PBE gives ordered Hg0.5Zn0.5Te (P3m1) (at the lattice parameters of CdZnTe2) a lowest zone-center optical phonon frequency (negative if imaginary) of 22.82 1/cm. SevenNet-0 (machine-learned potential) predicts that Sr2PdMgO4 (strontium palladium magnesium oxide) (P4/mmm) has a lowest zone-center optical phonon frequency (negative if imaginary) of -111.7 1/cm. MACE-MPA-0 (machine-learned potential) gives ordered MgS0.25Se0.25Te0.5 (R3m) a lowest zone-center optical phonon frequency (negative if imaginary) of 31.51 1/cm. SevenNet-l3i5 (machine-learned potential) predicts that HfWO4 (hafnium tungsten oxide) (Pc) has a lowest zone-center optical phonon frequency (negative if imaginary) of 86.95 1/cm. PBEsol predicts that rock-salt LiCl (Fm-3m) (+1.6% biaxial strain in the (110) plane) has a lowest zone-center optical phonon frequency (negative if imaginary) of 173.2 1/cm, an average high-frequency dielectric constant of 3.050 and a long-wavelength refractive index n∞ averaged over polarisation directions of 1.746. When unstrained LiCl (Fm-3m) is measured, the electronic permittivity is 2.79 (square of refractive index) and the refractive index is 1.662 (at 589.3 nm, immersion method). revPBE predicts that a free-standing 2D crystal of zirconium(IV) telluride has a lowest zone-center optical phonon frequency (negative if imaginary) of 94.09 1/cm. PBE+D3(BJ) predicts that rhombohedral SbI3 (R-3) (at 2 GPa) has a lowest zone-center optical phonon frequency (negative if imaginary) of 41.45 1/cm, an average high-frequency dielectric constant of 9.378 and a long-wavelength refractive index n∞ averaged over polarisation directions of 3.062. Experimentally, SbI3 (R-3) at ambient pressure has an electronic permittivity of 5.3 (in the basal plane) and a refractive index of 2.78 (at 589 nm, 298 K). PBEsol gives ordered Zn0.5Hg0.5S (P-4m2) (+1.5% uniaxial deformation along [100]) a lowest zone-center optical phonon frequency (negative if imaginary) of 43.05 1/cm. r2SCAN+rVV10 predicts that cubic perovskite CsCaCl3 (Pm-3m) (-1.5% biaxial strain in the (110) plane) has a lowest zone-center optical phonon frequency (negative if imaginary) of 52.34 1/cm. PET-MAD-S 1.6 (machine-learned potential) predicts that the Os-Ru-Al compound OsRuAl4 (C2/m) (sheared by +3.6% between the [010] and [100] axes) has a lowest zone-center optical phonon frequency (negative if imaginary) of 127.3 1/cm. PET-MAD-S 1.6 (machine-learned potential) predicts that hafnium(III) nitride (P63/mmc) (-1.6% uniaxial deformation along [0001]) has a lowest zone-center optical phonon frequency (negative if imaginary) of 136.5 1/cm. PBE gives Au2SiP2 (Cmcm) a lowest zone-center optical phonon frequency (negative if imaginary) of -92.65 1/cm. r2SCAN predicts that Zr3Tl (Pm-3n) has a lowest zone-center optical phonon frequency (negative if imaginary) of 75.91 1/cm. PET-OMat-S (machine-learned potential) predicts that ordered Ga0.5In0.5As0.5Sb0.5 (R3m) has a lowest zone-center optical phonon frequency (negative if imaginary) of 38.94 1/cm. PBE+D3 predicts that the Li-Ag compound Li3Ag (Fm-3m) has a lowest zone-center optical phonon frequency (negative if imaginary) of 187.1 1/cm. r2SCAN predicts that TiGeO4 (Cmmm) (at the lattice parameters of SnGeO4) has a lowest zone-center optical phonon frequency (negative if imaginary) of -71.14 1/cm. PET-OMat-S (machine-learned potential) gives the Li-Rh-Al compound LiRhAl2 (Fm-3m) ((001)-plane biaxial strain: -1%) a lowest zone-center optical phonon frequency (negative if imaginary) of 197.5 1/cm. PBE+D3(BJ) gives wurtzite magnesium selenide (P63mc) a lowest zone-center optical phonon frequency (negative if imaginary) of 52.77 1/cm, an average high-frequency dielectric constant of 4.633, a long-wavelength refractive index n∞ averaged over polarisation directions of 2.153 and a birefringence Δn (ne − no) of 0.029. As measured, MgSe (phase not stated) has a refractive index of 2.44 (at 589 nm). As measured, MgSe (rock salt, Fm-3m) has an electronic permittivity of 5.9. MACE-MPA-0 (machine-learned potential) predicts that GeTiO3 (R-3) has a lowest zone-center optical phonon frequency (negative if imaginary) of 79.06 1/cm. r2SCAN predicts that Th2AsO2I (P4mm) has a lowest zone-center optical phonon frequency (negative if imaginary) of 59.66 1/cm. PBE predicts that AgCrS2 (R3m) has a lowest zone-center optical phonon frequency (negative if imaginary) of 30.69 1/cm. PBE gives KNbH3 (potassium niobium hydride) (Pm-3m) a lowest zone-center optical phonon frequency (negative if imaginary) of 176.3 1/cm. LDA gives the V-Zn-Al compound VZn2Al (P4/mmm) ((100)-plane biaxial strain: -1%) a lowest zone-center optical phonon frequency (negative if imaginary) of 171.8 1/cm. MACE-MPA-0 (machine-learned potential) predicts that hexagonal BaZrSe3 (P63/mmc) (at 2 GPa) has a lowest zone-center optical phonon frequency (negative if imaginary) of -38.55 1/cm.